{"formula": "zircon-type YAsO4", "sg": "I41/amd", "measured": "a = 7.046, c = 6.289 Å (single crystal, single-crystal X-ray diffraction)", "xc": "SCAN", "lattice parameter a [Å]": 7.057, "unit-cell parameter c [Å]": 6.289}
{"formula": "CeMoO₄Cl", "sg": "Pc, #7", "measured": "volume 15.71 Å³/atom (297 K, diffraction)", "xc": "rev-vdW-DF2", "V/N [Å³ per atom]": 15.3}